First-principles data

| compound | symmetry | theory | static dielectric constant κ | experiment |
|---|---|---|---|---|
| Rb2S4Te | C2/m, monoclinic | r²SCANh | 17.3 | - |
| Mg6O8Si | Fm-3m, cubic | r²SCANh | 8.1 | - |
| GeLi2MgTe4 | I-4, tetragonal | HSEsol | 8.0 | - |
| orthorhombic chromium vanadate | - | r²SCAN+U, with HSE06's ε∞ | 8.9 | - |
| lithium calcium germanate (Li2CaGeO4) | I-42m, tetragonal | hybrid DFT (HSE06) | 9.7 | - |
| 2H-copper aluminum oxide | P6_3/mmc, hexagonal | r²SCAN0 | 8.0 | CuAlO2 (R-3m): static permittivity 5.5 (single crystal, along c, polarized infrared reflectance) |
| BaCa2(AsO4)2 | R-3 | hybrid DFT (HSE06) | 14.4 | - |
| Li2O6SnTe | Pnn2, orthorhombic | HSEsol | 13.1 | - |
| MnNaO6WY | P2_1, monoclinic | r²SCAN+U, with HSE06's ε∞ | 18.3 | - |
| Ca3MoO6 (calcium molybdenum oxide) | P2_1/c, monoclinic | hybrid DFT (HSE06) | 34.3 | - |
| Gd3ScO6 (gadolinium scandium oxide) | Cmc2_1, orthorhombic | r²SCAN+rVV10, with HSE06's ε∞ | 16.2 | - |
| Ba2CoSi2O7 | P-421m | r²SCAN+U, with HSE06's ε∞ | 8.2 | - |
| SrGa2Sb2O7 | R32 | hybrid DFT (HSE06) | 12.4 | - |
| AgCd2AlS4 (silver cadmium aluminum sulfide) | I-42m, tetragonal | r²SCANh | 8.2 | - |
| YCu3Se3 (yttrium copper selenide) | R-3, rhombohedral | DFT (r2SCAN) | 16.6 | - |
| Ba3Lu4O9 (barium lutetium oxide) | R3, rhombohedral | r²SCAN+rVV10 | 25.6 | - |